Calculated properties

## Ge3Si (space group C2/m), +3% uniaxial strain along [001]
DFT (LDA) results
V/N: 22 Å³/atom

## La4B2N5 (space group C2/m)
DFT (PBEsol) results
V/N: 15 Å³/atom

## GeTiO4 (space group P-6m2)
MACE-MPA-0 (machine-learned potential) results
V/N: 23 Å³/atom

## BiInTa2Se8 (space group P2)
PBE+D3(BJ) results
V/N: 25 Å³/atom

## Mn2Bi2Rb2O7 (space group P-3m1)
PBE+U results
V/N: 22 Å³/atom

## PbGe (space group I-4m2)
MACE-MPA-0 (machine-learned potential) results
V/N: 26 Å³/atom

## fluorite-type CoSi2 (space group Fm-3m)
TPSS results
V/N: 13 Å³/atom
measured: volume 12.87 Å³/atom (diffraction)

## RuNbSr2O6 (space group I4/m)
MACE-MPA-0 (machine-learned potential) results
V/N: 13 Å³/atom